First-principles data

Formula	Symmetry	System	Theory	Remark	Result	experimental value
C4H3BrN2	P21/c, monoclinic	-	r²SCAN+D3(BJ)	-	shortest distance from N to its first shell of neighbours 1.331 Å; longest distance from N to its first shell of neighbours 1.335 Å	-
C10H4As2S2	P21/c, monoclinic	-	rVV10	-	mean electron mass 2.21 electron masses	-
In3S4	C2/m	-	DFT-r2SCAN	-	density 4.919 g/cm³; mean distance to the nearest neighbour 2.633 Å; lattice constant a 12.81 Å; lattice constant b 3.827 Å; lattice constant c 6.607 Å; β of the conventional cell 99.93 °	-
Sr2MgPBi	P4/mmm	-	TM	-	theoretical band gap 0.00 eV	-
HfFe4Al8	I4/mmm, tetragonal	5 GPa	r²SCAN+rVV10	-	net moment 0.45 μB per atom	-
Ag4S3	I41/amd, tetragonal	-	PET-OMat-S (machine-learned potential)	without LO-TO splitting	top optical phonon 339 cm⁻¹	-
CaMg2Ir	Cmcm	+0.5% biaxial strain in the (001) plane	DFT-PBEsol	-	volume 21.7 Å³ per atom	-
Y4SnTe4	C2/m	-1.5% biaxial strain in the (100) plane	DFT-PBEsol	-	density of states within about 0.2 eV of the Fermi level 0.174 states/eV per atom; energy relative to the unstrained cell 3.528 meV/atom; mean in-plane stress, positive in tension -1.133 GPa	-
Cr3Rh7	C2/m, monoclinic	constrained to the Cr3Pt7 lattice	DFT-r2SCAN	doubtful	net moment 0.61 μB per atom	-
CdIn2SiO6	R3, rhombohedral	-	DFT-PBEsol	-	theoretical band gap 1.28 eV	-
PbAs2S4	R-3m, rhombohedral	-	DFT-HSE06	-	mean electron mass 0.22 electron masses	-
CrFe2Ru	I4/mmm, tetragonal	-	TASK	doubtful	net moment 0.72 μB per atom	-
Zr2GaB	R-3m, rhombohedral	-	DFT-HSE06	-	lowest optical phonon at the zone centre (negative if imaginary) 137.4 cm⁻¹	-
ZrW2NbC4	C2/m, monoclinic	ε_biax = +0.8% in the (001) plane	DFT-PBEsol	-	density of states within about 0.2 eV of the Fermi level 0.283 states/eV per atom; energy relative to the unstrained cell 2.983 meV/atom; mean in-plane stress, positive in tension 5.513 GPa	-
ordered In2CS0.5Se0.5	I-4, tetragonal	-	M06-SX	-	theoretical smallest direct gap 1.407 eV; hole mass (harmonic mean over directions) 0.220 m_e	-
Ca2AuO2Cl	R-3m, rhombohedral	ε_biax = -1% in the (0001) plane	MACE-MPA-0+D3(BJ) (machine-learned potential)	-	volume 18.7 Å³ per atom	-
V3Pd2Pt	P4/mmm, tetragonal	uniaxial strain ∥ [110]: +1.6%	DFT-PBEsol	-	volume 13.7 Å³ per atom	-
SrOsF6	R-3m, rhombohedral	constrained to the BaOsF6 lattice	DFT-r2SCAN	-	largest spin moment on one atom 1.217 μB	-
keatite (silicon(IV) oxide)	-	uniaxial strain ∥ [110]: -3%	non-SCC DFTB (tight binding)	-	volume 13.6 Å³ per atom	unstrained SiO2 (P41212): volume = 13.34 Å³/atom (diffraction)
Be3Cd3SeTe5	P3m1, trigonal	constrained to the Be3Zn3SeTe5 lattice	DFT (LDA)	-	mean electron mass 0.18 electron masses	-
GeCrF6	R-3, rhombohedral	-	DFT-HSE06	-	largest spin moment on one atom 3.685 μB	-
Ga8Te5Se3	Pm	Pm order with 53% unlike pairs	PBEsol+D3(BJ)	doubtful: it includes the strain energy of another functional's geometry	energy of formation -0.34 eV per atom	-
BaLaPt	P4/nmm, tetragonal	constrained to the BaCaPt lattice	WC	doubtful	density of states within about 0.2 eV of the Fermi level 1.071 states/eV per atom	-
potassium cyanide (KCN)	R3m, rhombohedral	-	TM	-	theoretical smallest direct gap 5.660 eV	-
Sr2CoZnO2S2	P3m1, trigonal	constrained to the Sr2CoZnO2Se2 lattice	DFT-HSE06	-	mean distance to the nearest neighbour 2.179 Å; mean distance from the S site to its 3 nearest neighbours 2.472 Å	-
InGa2BP4	P1, triclinic	-	DFT-HSE06	-	energy of formation -0.20 eV per atom	-
Ni5CuGa4	P4/mmm, tetragonal	ε_biax = -1.6% in the (001) plane	DFT-r2SCAN	-	strain normal to the (001) plane 2.692 %	-
Ba3SrCu4O8	Cm	+1% biaxial strain in the (010) plane	optPBE-vdW	-	mean in-plane stress, positive in tension 1.561 GPa	-
RuPd3Ir2Si3	Amm2, orthorhombic	-	optB88-vdW	-	density of states within about 0.4 eV of the Fermi level 0.666 states/eV per atom	-
LaRh2O6	P-31m	-1.2% biaxial strain in the (10-10) plane	DFT-PBEsol	-	theoretical band gap 0.00 eV	-
GaAsO3	R3m, rhombohedral	-	DFT-PBEsol	-	static permittivity 10.0	-
rocksalt zinc monoxide	Fm-3m, cubic	uniaxial strain ∥ [001]: +1.5%	sX-LDA	-	theoretical band gap 2.93 eV	unstrained ZnO (wurtzite, P63mc): band gap = 3.4 eV (300 K)